compound & symmetry & system & theory & remark & average volume per atom [Å³/atom] & expt. \\
\hline
C4 Cl4 S3 & P-1 & under biaxial strain of -1.5% in the (001) plane & r2SCAN+D3(BJ) & - & 20 & unstrained C4 Cl4 S3 (P-1): volume = 21.18 Å³/atom (180 K, diffraction) \\
Ag1 B2 F8 Pt1 & P-3m1 & - & DFT (r2SCAN) & - & 14 & - \\
Pd1 Sb2 U1 & P4/nmm & - & PET-OMat-S (machine-learned potential) & not the ground state & 23 & - \\
Al2 Ni1 Ru4 W1 & R-3m & under biaxial strain of +1.2% in the (10-10) plane & DFT-PBEsol & - & 14 & - \\
rock-salt CdTe & Fm-3m & +0.75% biaxial strain in the (111) plane & DFT (r2SCAN) & - & 28 & unstrained CdTe (F-43m): volume = 34.01 Å³/atom (diffraction) \\
beta-Nb2C & P-31m & - & PET-OMAD-S (machine-learned potential) & - & 14 & - \\
Ba1 Cl1 Se2 Y1 & P4/mmm & - & DFT-PBEsol & - & 30 & - \\
ordered Ga1.5Al0.5NAs & P3m1 & - & MACE-MPA-0 (machine-learned potential) & - & 17 & - \\
As1 Ni1 V1 & Pnma & +1% uniaxial deformation along [100] & hybrid DFT (HSE06) & - & 13 & - \\
ordered AgCuAl0.5In0.5GaSe2Te2 & C2 & under biaxial strain of +1% in the (100) plane & CHGNet 0.3.0 (machine-learned potential) & - & 28 & - \\
Co3PtNi2 & P2/m & +2.25% uniaxial strain along [010] & DFT (r2SCAN) & - & 12 & - \\
Al3 Hf3 Pd1 Pt2 & P-62m & - & SevenNet-l3i5 (machine-learned potential) & - & 18 & - \\